Simulation summary

DFT (PBEsol) predicts that a TaNbAsP(010) slab in Imm2 (3.4 Å film) (remark: doubtful) has a near-Fermi-level density of states (DOS, window half-width ≈ 0.2 eV) of 0.650 states/eV per atom.

hybrid DFT (HSE06) predicts that a nanosheet of Be<sub>2</sub>PI in R3m (3 layers) (remark: doubtful: the gap is so narrow that the bands may be crossed or inverted) has a computed bandgap of 0.12 eV.

PBE+D3(BJ) gives a sheet of W2Mo2Se7Te in Pm (1 layer) a mean nearest-neighbour distance of 2.545 Å, a distance between the outermost atomic planes of 3.634 Å, an a of 3.308 Å and a b of 11.45 Å.

DFT (r2SCAN) gives a B1 yttrium bismuthide(001) slab (15.6 Å film) a near-Fermi-level density of states (DOS, window half-width ≈ 0.2 eV) of 0.090 states/eV per atom.

DFT (PBE) predicts that a sheet of FeNi3S4 (remark: doubtful: the cell and its end members may not have kept one structure) has a mixing energy relative to isostructural FeS and NiS sheets of -25.32 meV/atom.

DFT (r2SCAN) predicts that Zn12SeSTe10 in P1 has a volumetric mass density of 5.528 g cm⁻³, a mean nearest-neighbour distance of 2.544 Å, an a of 7.363 Å, a b of 9.512 Å, a cell length c of 10.42 Å and a Se–neighbour distance averaged over the 4 closest atoms of 2.488 Å.

DFT (r2SCAN) gives a LiZn<sub>3</sub>(0001) slab in P6<sub>3</sub>/mmc (8.6 Å film) a computed bandgap of 0.00 eV.

DFT (PBE) gives a CoPt<sub>2</sub>Ni(110) slab in Pmmm (8.7 Å film) a total magnetic moment per atom of 0.87 μ_B/atom.

rev-vdW-DF2 predicts that a nanosheet of 3R-niobium disulfide (2 layers) has a WF of 6.30 eV.

PET-MAD-S 1.6 (machine-learned potential) predicts that Sc<sub>2</sub>PBr<sub>2</sub>Cl in Pmmm has a bulk modulus K of 63 GPa.

DFT (PBEsol) predicts that MgAlInTiN<sub>4</sub> in P3m1 has an a of 3.410 Å and a cell length c of 9.520 Å.

DFT-LDA gives a sheet of Sn2S3Se in Cm (1 layer) (remark: doubtful: it includes the strain energy of another functional's geometry) a ΔH<sub>f</sub> of -0.42 eV atom⁻¹.

HSE06@PBE gives a (110) film of ZrSnS4 (about 8 Å thick ({100} on the underlying cubic axes), with Se for the outermost S) a computed smallest valence-to-conduction band gap at the same k-point of 1.675 eV.

In the lab, LaH3O3 (P63/m) shows a formation enthalpy of -1410 kJ/mol, or -2.0877 eV/atom (298.15 K). SevenNet-0 (machine-learned potential) gives hexagonal LaH<sub>3</sub>O<sub>3</sub> a ΔH<sub>f</sub> of -2.00 eV atom⁻¹.

PET-OMAD-S (machine-learned potential) predicts that NbSiC2 in P63mc has a ΔH<sub>f</sub> of 0.11 eV atom⁻¹.

When Ni0.75Pd0.25 (alloy, Fm-3m) is measured, the saturation moment per atom is 0.59 μB. DFT (PBE) predicts that L12 Ni<sub>3</sub>Pd has a total magnetic moment per atom of 0.58 μ_B/atom.

Measurements on undoped FeAs2 (marcasite, Pnnm) find a band gap of 0.2 eV (single crystal, electrical resistivity). PBE0 predicts that a neutral vacancy on the iron sublattice in löllingite (iron diarsenide) (24-atom cell) has a computed widest gap in the density of states around E<sub>F</sub> of 0.682 eV and a computed occupied-unoccupied gap of 0.682 eV.

DFT (PBE) gives the (11-20) surface of TiSi3C4 in P3m1 (7.8 Å film) an electron affinity χ of 4.07 eV.

DFT (r2SCAN) gives the (100) surface of TiMoC in I-4m2 (4.2 Å film) a surface energy γ of 2.12 J m-2.

DFT (PBEsol) predicts that a Zn<sub>2</sub>Sn<sub>2</sub>GeO<sub>8</sub>(100) slab in C2/m (10.4 Å film) has a computed smallest valence-to-conduction band gap at the same k-point of 1.980 eV.

MEAM (force field) gives a CoCu<sub>2</sub>(100) slab in I4/mmm (6.1 Å film) a surface energy γ of 1.59 J m-2.

PBE+D3(BJ) predicts that a neutral Pt-on-Ti antisite in TiPtS4 in P-3m1 (24-atom cell) (remark: doubtful: the average over energy may be far from the value at the Fermi level itself, and can even change the other way) has a near-Fermi-level density of states (DOS, window half-width ≈ 0.4 eV) of 0.188 states/eV per atom.

DFT (PBE) gives a (110) film of K2SiF6 (about 12 Å thick, with H for the outermost F) an electron affinity χ of 1.12 eV.

DFT (PBEsol) predicts that Hf<sub>3</sub>S<sub>5</sub>Se in R3 has an average electron effective mass of 0.55 m_0.

PBE0@PBE predicts that a scheelite zirconium germanate(001) slab (5.3 Å film) has an electron affinity χ of 3.02 eV.

DFT-LDA predicts that a (010) film of ZrO2 (about 10 Å thick) has a computed bandgap of 3.04 eV.

When CdS (P63mc) is measured, the band gap is 2.53 eV (298 K). hybrid DFT (HSE06) gives wurtzite cadmium sulfide in P6<sub>3</sub>mc a computed smallest valence-to-conduction band gap at the same k-point of 2.160 eV.

DFT (PBE) predicts that a (11-20) slab of Cs2PtCl3I3 in R3m (8.0 Å thin film) has a mean nearest-neighbour distance of 2.743 Å, a film thickness measured between the outermost atomic centers of 7.580 Å and a minimum distance between any two atoms of 2.387 Å.

DFT (PBEsol) gives substitutional chlorine on the selenium site in cadmium indium selenide in P-42m (1 in 16) a substitution energy E<sub>sub</sub> of 0.25 eV.

WC gives a ZrTa<sub>2</sub>C<sub>3</sub>(10-10) slab in P-3m1 (8.3 Å film) a WF of 4.13 eV.

DFT (PBEsol) predicts that the (110) surface of YInN2 in P4/mmm (9.6 Å film) (remark: doubtful) has a near-Fermi-level density of states (DOS, window half-width ≈ 0.2 eV) of 0.063 states/eV per atom.

DFT (PBEsol) gives Sr2Zr7O16 in R-3 a computed widest gap in the density of states around E<sub>F</sub> of 4.015 eV and a computed occupied-unoccupied gap of 4.015 eV.